Computed values

PBEsol gives Ba₂AgN (barium silver nitride) (space group R3m, rhombohedral) (remark: doubtful) a static dielectric constant ε_0 of 29.1.

N12 predicts that NaAg₂InCl₆ (sodium silver indium chloride) (space group R3, rhombohedral) (ε_biax = -4.5% in the (0001) plane) has a computed electronic band gap of 1.95 eV.

PBEsol predicts that M'-type gadolinium orthotantalate (ε_biax = +1% in the (001) plane) has a length of lattice vector a of 5.200 Å, a b-axis lattice constant of 5.528 Å, a cell parameter along the c axis of 5.294 Å, a mass per unit volume of 8.842 g/cm³, a ⟨d_NN⟩ of 1.985 Å and a shortest bond length from Gd to its first coordination sphere of 2.300 Å. When GdTaO4 (P2/c) is measured, a = 5.17 Å (on the paper's own axes).

MACE-MPA-0 (machine-learned potential) gives As1 Co4 La2 Sb3 (space group Amm2, orthorhombic) a lowest q = 0 optical phonon frequency ν_opt (minus sign if imaginary) of 40.28 1/cm.

PBEsol gives KGaH (potassium gallium hydride) (space group R3̄m, rhombohedral) an isotropic shear modulus μ (Hill approximation) of 14.61 GPa, an isotropic Young's modulus in the Voigt–Reuss–Hill (VRH) scheme of 35.54 GPa, an elastic tensor component C11 of 54.30 GPa, an elastic tensor component C12 of 12.11 GPa, an elastic tensor component C13 of 8.45 GPa and an elastic tensor component C33 of 29.73 GPa.

r2SCAN gives As4 Be1 Ge2 Mg1 (space group I4̄, tetragonal) a V/N of 22.2 A^3/atom.

PBEsol predicts that Ca2BiSbO6 (space group R-3) has a static dielectric constant ε_0 of 22.7.

r²SCAN-L gives Bi3 Fe2 Pd2 Sb1 Zr4 (space group C2, monoclinic) an electron effective mass m* of 0.92 m_e.

r²SCANh gives PdNiF₆ (palladium nickel fluoride) (space group R3̄, rhombohedral) a maximum site-projected spin moment of 1.781 μ_B.

PBEsol predicts that Ba₂ZrTiN₄ (barium zirconium titanium nitride) (space group P4mm, tetragonal) has a formation energy from the elements of -1.41 eV atom⁻¹.

rVV10 predicts that Ge1 S3 Se3 Sn2 (space group R3, rhombohedral) has a lowest q = 0 optical phonon frequency ν_opt (minus sign if imaginary) of 58.45 1/cm.

PET-MAD-S 1.6 (machine-learned potential) predicts that La2CF2 (space group P-3m1) has a V/N of 18.1 A^3/atom.

HISS gives O5 Pr2 S2 Sn2 (space group I4/mmm, tetragonal) a maximum site-projected spin moment of 1.938 μ_B.

HSE06 gives NiAuIn₂ intermetallic (space group P4/mmm, tetragonal) (external pressure of 10 GPa) (remark: doubtful: it relaxed to a cell whose proportions differ from the given one's by over 8%) a computed electronic band gap of 0.00 eV.

WC predicts that Ga₃Ge (gallium germanide) (space group Fm3̄m, cubic) (remark: doubtful: the k-mesh, or the interpolation on it, may be too coarse) has a D(E) averaged from about 0.2 eV below to about 0.2 eV above E_F of 0.348 states/eV per atom and a mean carrier speed at the Fermi energy of 13.22 10⁵ m/s.

LDA predicts that TiCrIr6 (space group P4/mmm) has a net magnetization of 0.05 μB per atom.

PBEsol predicts that CdHfN₂ (cadmium hafnium nitride) (space group R3̄m, rhombohedral) has a computed lowest direct bandgap of 2.199 eV.

HSE06 gives NiAg₃ intermetallic (space group Pm3̄m, cubic) a computed electronic band gap of 0.00 eV.

PBEsol predicts that Al1 Ga2 P1 Sb2 (space group P3m1, trigonal) (ε_biax = -2% in the (101̄0) plane) (remark: without LO-TO splitting) has a top zone-centre optical mode of 356 1/cm.

LDA predicts that VCo₃Al₂ intermetallic (space group P4/mmm, tetragonal) (uniaxial [001] strain of -1.2%) has a D(E) averaged from about 0.2 eV below to about 0.2 eV above E_F of 1.127 states/eV per atom, a spin polarisation near the Fermi level of 25.33 % and a maximum site-projected spin moment of 0.406 μ_B.

LDA predicts that MgMnPt₂ intermetallic (space group Cmmm, orthorhombic) has a net magnetization of 1.07 μB per atom.

DSH gives Ge2S3Se (space group Pm) a computed lowest direct bandgap of 1.256 eV.

HSE06 gives LiHg₂AlSe₄ (lithium mercury aluminum selenide) (space group I4̄, tetragonal) (ε_biax = +3% in the (110) plane) a computed electronic band gap of 1.56 eV.

vdW-DF3-opt1 predicts that Bi2 Br1 Cl1 Mg2 S4 (space group Cm, monoclinic) has a V/N of 22.8 A^3/atom.

r²SCAN+D3(BJ) predicts that CsKAg₂Te₂ (cesium potassium silver telluride) (space group P3̄m1, trigonal) has a formation energy from the elements of -0.76 eV atom⁻¹.

HSE06+D3(BJ) predicts that S3 Sb6 Se2 Te4 (space group Cm, monoclinic) has a computed electronic band gap of 0.45 eV.

HSE06 predicts that Au2 Mg1 Se3 Sn1 Te1 (space group Cm, monoclinic) has an electron effective mass m* of 0.10 m_e.

PBEsol predicts that KRbSe (potassium rubidium selenide) (space group F4̄3m, cubic) has a lowest q = 0 optical phonon frequency ν_opt (minus sign if imaginary) of 97.45 1/cm, a mean high-frequency relative permittivity of 3.393, a static refractive index n(0) averaged over directions of 1.842 and an extraordinary minus ordinary refractive index of 0.000.

r2SCAN predicts that 2H-YCuO₂ (uniaxial [0001] strain of +0.8%) has a static dielectric constant ε_0 of 10.3.

r²SCAN+rVV10 predicts that As1 Si1 Te2 Zr2 (space group P4̄m2, tetragonal) has a V/N of 23.3 A^3/atom.

r2SCAN predicts that beryllium selenide (space group P4₂/mnm, tetragonal) (uniaxial [001] strain of +2%) has an average Poisson strain of -0.521 %.

PBEsol gives Cd3PbTe4 (space group Pmm2) a hole eff. mass (directional harmonic avg.) of 0.723 m_e.